NaCrO(SO4) (C2/c, No. 15)
functional: r2SCAN
maximum on-site magnetic moment: 2.16 μB
saturation magnetic polarisation Js: 0.00 T
energy change from FM to the most stable non-FM ordering: -82 meV per magnetic atom

Rb2LiAlF6 (Fm-3m, No. 225)
functional: an optimally tuned hybrid with spin-orbit coupling
computed E_gap: 13.49 eV

NiMn2F6 (P42/mnm, No. 136)
functional: r2SCAN
ρ_calc: 4.24 g/cm³
atomisation energy per atom: 4.50 eV per atom

Cu4Au2O7 (C2, No. 5)
functional: r2SCAN
computed smallest direct band-gap energy Eg,dir: 0.84 eV

BaSiF6 (R-3), gap: HSE06
functional: the Bethe-Salpeter equation (on r2SCAN's bands)
BSE-calculated electron–hole binding energy of the lowest-lying spin-singlet exciton: 1.581 eV
energy separation from S1 to the first bright excitonic state: 450 meV
total oscillator strength of the lowest bright exciton: 3.93 per nm³
oscillator strength of the first bright exciton along its strongest polarization direction: 5.9 per nm³
exciton singlet–triplet splitting: 245.1 meV

lead hafnium oxide (PbHfO3) (Pnma, No. 62)
functional: PBE
computed E_gap: 2.70 eV
measured: PbHfO3 (perovskite, Pbam): band gap = 3.4 eV (optical measurement)

ScHCl2 (Immm, No. 71)
functional: r2SCAN+rVV10
ρ_calc: 2.33 g/cm³
E_hull (compound itself excluded from the hull): 126 meV atom⁻¹
atomisation energy per atom: 4.07 eV per atom

ZrBH (Cmcm, No. 63)
functional: PBE
shear modulus of elasticity: 120 GPa
E: 292 GPa

BaCu2Te2 (Pnma, No. 62)
functional: r2SCAN+rVV10
incompressibility: 55 GPa

NiTa3S6 (P63/mcm)
functional: r2SCAN
ρ_calc: 7.61 g/cm³
E_hull (compound itself excluded from the hull): -10 meV atom⁻¹
atomisation energy per atom: 5.78 eV per atom
density of states at the Fermi level: 0.25 per eV per atom

LaAg4F12 (Im-3, No. 204)
functional: r2SCAN
ρ_calc: 4.54 g/cm³
E_hull (compound itself excluded from the hull): 80 meV atom⁻¹
atomisation energy per atom: 3.49 eV per atom
density of states at the Fermi level: 0.41 per eV per atom

Na2Ca3V2F12 (Cm, No. 8)
functional: r2SCAN+U
volume per atom: 13.7 Å3/atom

Ca2Hg2FeO5 (R-3m)
functional: PBEsol
magnetic moment: 0.00 Bohr magnetons per atom

Tl3TaS4 (Pmn21, No. 31)
functional: PBE
enthalpy of formation: -0.68 eV per atom

KCr3O4 (Pmmm, No. 47)
functional: r2SCAN+U
enthalpy of formation: -1.78 eV per atom

KNiCrF6 (P4mm, No. 99)
functional: r2SCAN+U
enthalpy of formation: -2.78 eV per atom